DFT results

With PBE, we obtain for NiAl3 (nickel trialuminide) in No. 139 a N(E) within ~0.2 eV of EF of 0.501 states/eV per atom, a mean Fermi velocity ⟨vF⟩ of 6.886 10⁵ m/s, a free-carrier plasma energy averaged over all directions of 7.243 eV, a Drude plasma frequency for light polarized in the basal plane of 7.368 eV, an intraband plasma frequency ωp (E ∥ c) of 6.987 eV and an orientationally averaged ρλ figure of merit of 7.382 10⁻¹⁶ Ω m².
With PBE, we obtain for Au (gold) in No. 139 a C44 of 32.33 GPa.
Calculations on tantalum titanium oxide (TaTiO4) in No. 113 with MACE-MPA-0 (machine-learned potential) yield a C44 of 77.54 GPa, a νH of 0.325, a longitudinal sound velocity vl (polycrystalline) of 6.481 km/s, a transverse wave speed cT in a polycrystalline solid of 3.301 km/s and an elastic-constant Debye temperature TD of 488.1 K.
With PBEsol, we obtain for Ni3PdGe2Si2 in No. 6 (remark: doubtful: it includes the strain energy of another functional's geometry) a ΔHf of -0.5 eV atom⁻¹.
With PBEsol, we obtain for barium scandium oxide (Ba3Sc2O6) in No. 139 an incompressibility of 103 GPa.
Calculations on wurtzite zinc(II) sulfide in No. 186 with revPBE yield an average volume per atom of 21 Å^3/atom. Experiment gives ZnS (P63mc) a volume of 19.81 Å³/atom (diffraction).
Calculations on Ga3AlP4 in Pmm2 with PBEsol yield a static k value of 12.
Calculations on the Mn-Pt-Ni compound Mn2PtNi in No. 123 with PBEsol (remark: not the ground state) yield a theoretical energy band gap of 0.0 eV.